Simulation summary

compound	symmetry	system	theory	remark	result	measured
YCuTe2	P-3m1	-	TASK	-	average electron effective mass 0.44 m_0	-
Na6AsPS8	Pm, monoclinic	under uniaxial strain of +2% in the [001] direction, other dimensions fixed	SG4	-	calculated direct gap Eg,dir 2.201 eV	-
ZnAgRhY3Mg3	P-6, hexagonal	-	DFT-PBEsol	-	enthalpy of formation -0.41 eV atom⁻¹	-
Zn3Cd2Se3Te2	R3m, rhombohedral	-	DFT-HSE06	-	enthalpy of formation -0.68 eV atom⁻¹	-
Ga2SSe2	Cc, monoclinic	-	DFT-PBEsol	-	bulk modulus B 33 GPa	-
Ag2HfSe3	C2/m	at 1 GPa	DFT-HSE06	-	calculated band gap 1.51 eV	-
Pd11Mn	Immm, orthorhombic	-0.8% equibiaxial strain in (001)	DFT-r2SCAN	not the ground state	electronic DOS in a window of about ±0.4 eV centered on the Fermi energy 1.129 states/eV per atom; spin polarization P close to the Fermi level -18.58 %; largest atomic spin magnetic moment 4.207 μ_B	-
Al4CuScGe2	R-3m, rhombohedral	strained +3.6% in shear between [0001] and [11-20]	HISS	-	calculated band gap 0.00 eV	-
rock-salt GeSe	Fm-3m, cubic	2 GPa	DFT (LDA)	-	average volume per atom 20.4 Å³ per atom	GeSe (Pnma) at ambient pressure: volume = 22.57 Å³/atom (diffraction)
MoRu2TiN4	P-3m1, trigonal	6 GPa	LAK	-	calculated band gap 0.00 eV	-
C8H12P4	P-1, triclinic	3 GPa	rVV10	doubtful	mh* (harmonic average over directions) 1.115 m_0	-
SnFeNbLi	F-43m, cubic	-	PBEsol+DMFT	-	calculated band gap 0.61 eV	-